{"compound": "Sc2Se3", "space_group": "Fddd", "system": "+1.5% uniaxial strain along [001]", "method": "HSE12s", "computed band-gap energy [eV]": 1.53, "experimental value": "unstrained Sc2Se3 (Fddd): band gap 2.13 eV"}
{"compound": "monoclinic ordered FeSi₀.₇₅Ge₁.₂₅", "space_group": "C2, monoclinic", "method": "PBEsol", "remark": "doubtful: the gap is so narrow that the bands may be crossed or inverted", "computed band-gap energy [eV]": 0.05}
{"compound": "SnGe2Si5", "space_group": "Pmm2", "method": "HSE06", "computed band-gap energy [eV]": 0.87}
{"compound": "tetragonal Au3 Sb1 Sr4", "space_group": "I4/mmm, tetragonal", "method": "HSE12s", "computed band-gap energy [eV]": 0.00}
{"compound": "bcc germanium", "method": "HSE06", "computed band-gap energy [eV]": 0.00}
{"compound": "GeSi7C2", "space_group": "Cm", "system": "on the lattice of SnSi7C2", "method": "HSE06", "computed band-gap energy [eV]": 0.55}
{"compound": "rhombohedral Ge1 Sb1 Sc1 Te4", "space_group": "R3m, rhombohedral", "method": "SCAN", "computed band-gap energy [eV]": 0.00}
{"compound": "Pd2NiPtGe2", "space_group": "P-4m2", "method": "SG4", "computed band-gap energy [eV]": 0.00}
{"compound": "monoclinic As1 K3 P2", "space_group": "C2/c, monoclinic", "system": "uniaxial strain ∥ [100]: -0.8%", "method": "HSE06", "computed band-gap energy [eV]": 1.09}
{"compound": "tetragonal Co3 Ir1 Sc4", "space_group": "P4/mmm, tetragonal", "method": "AM05", "computed band-gap energy [eV]": 0.00}
{"compound": "hexagonal krypton (Kr)", "space_group": "P6₃/mmc, hexagonal", "method": "rev-vdW-DF2", "computed band-gap energy [eV]": 7.02, "experimental value": "Kr (Fm-3m): band gap 11.6 eV (exciton series limit in absorption and reflection)"}
{"compound": "MgAl2O4 spinel", "space_group": "Fd-3m", "system": "-1.5% biaxial strain in the (110) plane", "method": "r²SCANh", "computed band-gap energy [eV]": 7.20}